A sheet of ZrTe2 was studied in GGA-PBEsol, where its calculated smallest direct gap equals 0.522 eV.
Within GGA-PBEsol, Sr2MnFeO6 (space group Fm-3m) (at 5 GPa) is found to have a largest spin moment on one atom of 2.877 μB.
Within GGA-PBE, a sheet of WSeTe (remark: doubtful) is found to have an electron affinity of 3.24 eV.
Within RPBE, RuPt2Ni2Si4 (space group P3m1) is found to have a density of states within about 0.2 eV of the Fermi level of 0.438 states/eV per atom.
cubic boron monophosphide was studied in GGA-PBE, where its volume equals 11.7 Å³ per atom. As measured, it has a volume of 11.68 Å³/atom (diffraction).
BST 50/50 (BaSrTi2O6) (space group Amm2) (-3% biaxial strain in the (001) plane) was studied in GGA-PBE, where its energy relative to the unstrained cell equals 7.645 meV/atom and its mean in-plane stress, positive in tension equals -2.740 GPa.
A sheet of HfSnS2Se2 was studied in GGA-PBEsol (remark: doubtful), where its work function equals 5.84 eV.
Within GGA-PBE, osmium(IV) sulfide (OsS2) (space group Pnnm) (on the lattice of MnS2) (remark: doubtful: so small a gap may close between the k-points) is found to have a calculated band gap of 0.02 eV. Measurements on unstrained OsS2 (Pa-3) find an optical gap of 2.0 eV (300 K, direct).
Ga3PAs2 (space group P3m1) was studied in GW (G₀W₀@PBEsol), where its calculated smallest direct gap equals 1.218 eV.
Within GGA-PBE, Mo4Co3Ni5Sn4 (space group P-43m) is found to have a volume of 14.3 Å³ per atom.
Within GGA-PBE, Sc2InAlN4 (space group Cm) is found to have a hole mass (harmonic mean over directions) of 0.494 m_e, a shear modulus (Hill average) of 122.1 GPa and a Young's modulus (Hill average) of 302.4 GPa.
Within r²SCAN+rVV10, SnPBr (space group P3m1) (at 2 GPa) is found to have a lattice constant a of 3.840 Å, a lattice constant c of 5.928 Å, a density of 5.037 g/cm³, a mean distance to the nearest neighbour of 2.665 Å, a shortest distance from P to its first shell of neighbours of 2.506 Å and a longest distance from P to its first shell of neighbours of 2.506 Å.